First-principles data

- hexagonal Na3P (space group P63/mmc, #194): HSE06 hybrid DFT calculated smallest direct gap 1.137 eV
- β-cristobalite SiO2 (space group I-42d, #122), under biaxial strain of -0.8% in the (001) plane: r2SCAN meta-GGA calculated smallest direct gap 6.573 eV [measured: unstrained SiO2 (P42/mnm): optical gap 8.75 eV (single crystal, 290 K, optical absorption threshold)]
- In5As4Sb (space group I-4, #82): HSE06 hybrid DFT calculated smallest direct gap 0.310 eV, hole mass (harmonic mean over directions) 0.051 m_e
- Sr4AsBiO (space group I4mm): HSE06 hybrid DFT calculated smallest direct gap 1.758 eV
- Cu2ZnSnSe3Te (space group Cm, #8), under biaxial strain of +1.2% in the (001) plane: HSE06 hybrid DFT (remark: doubtful) calculated smallest direct gap 0.560 eV
- HfS (space group I41md, #109): M06-SX calculated smallest direct gap 0.585 eV
- BaZrN2 (space group P4/nmm, #129): HSE06 hybrid DFT calculated smallest direct gap 2.106 eV [measured: smallest direct gap 1.99 eV (298 K, diffuse reflectance)]
- SiGe (space group Pmma, #51), at 1 gigapascals: N12-SX calculated smallest direct gap 1.282 eV
- Cd4HgTe5 (space group R3m, #160), +3% shear, axes [11-20] and [0001]: HSE06 hybrid DFT calculated smallest direct gap 0.950 eV, energy relative to the unstrained cell 1.295 meV/atom, shear stress 0.392 GPa [measured: unstrained Cd4HgTe5 (alloy, F-43m): band gap 1.05 eV (300 K, optical transmission)]
- RbNaZnS2 (space group C2/c), +5.4% shear strain between [010] and [100]: RS-DDH+SOC calculated smallest direct gap 4.170 eV
- MgBr2 (space group I-42d): HISS calculated smallest direct gap 6.097 eV [measured: MgBr2 (P-3m1): band gap 8.2 eV]
- stannite Cu2ZnSnS4, +2.25% strain along [100], no Poisson relaxation: r2SCAN+D3(BJ)-ATM calculated smallest direct gap 0.273 eV
- MgCd2S3 (space group P-3m1, #164), under biaxial strain of -1.5% in the (0001) plane: HLE17 calculated smallest direct gap 2.302 eV
- Ga4AlP5 (space group Imm2, #44), lattice parameters set to Ga4AlAs5 values: DFT (PBEsol) calculated smallest direct gap 1.095 eV
- RaSrBr4 (space group R-3m, #166), under biaxial strain of +1% in the (0001) plane: M08-SO calculated smallest direct gap 6.654 eV
- YGa3N4 (space group R3m, #160): HSE06 hybrid DFT calculated smallest direct gap 2.543 eV